DFT results

MACE-MPA-0 (machine-learned potential) predicts that CuAl2-type FeGe2 has a V/N of 14.6 Å³ per atom.
DFT-HSE06 gives BaSrGeS4 (space group P21/m, #11) (uniaxial strain ε = -0.8% along [100]) a V/N of 26.8 Å³ per atom.
optPBE-vdW gives Ga2AsBi (space group I-42d, #122) (at p = 4.5 GPa) a V/N of 26.3 Å³ per atom.
TM predicts that CsRbHgTe (space group P4/nmm, #129) has a V/N of 40.6 Å³ per atom.
HSE06+D3 predicts that C4H10N4O2 (space group P-1) (at 2 GPa) has a V/N of 7.5 Å³ per atom. In experiments on C4H10N4O2 (P-1) at ambient pressure, the volume is 8.77 Å³/atom (295 K, diffraction).
DFT-PBEsol gives In8As3Sb5 (space group C222, #21) a V/N of 25.1 Å³ per atom.
MACE-MPA-0 (machine-learned potential) predicts that Hg3SSe2 (space group P3m1, #156) (uniaxial strain ε = -1% along [0001]) has a V/N of 29.6 Å³ per atom.
DFT-PBEsol predicts that Fe3Co6Ni2Pd4 (space group P1) has a V/N of 11.9 Å³ per atom.
rVV10 gives CS2 (space group P42/mnm, #136) (+1.5% biaxial strain parallel to (001)) a V/N of 25.9 Å³ per atom.
MACE-MPA-0 (machine-learned potential) predicts that CaNiF6 (space group R-3, #148) (+2.4% biaxial strain parallel to (11-20)) has a V/N of 15.4 Å³ per atom.
GAM predicts that Sc5Al3 (space group I4/mcm, #140) has a V/N of 20.5 Å³ per atom.
DFT-HSE06 predicts that cubic Si3N4 (+1.5% biaxial strain parallel to (111)) has a V/N of 8.4 Å³ per atom. Measurements on unstrained Si3N4 (P63/m) find a volume of 10.39 Å³/atom (150 K, diffraction).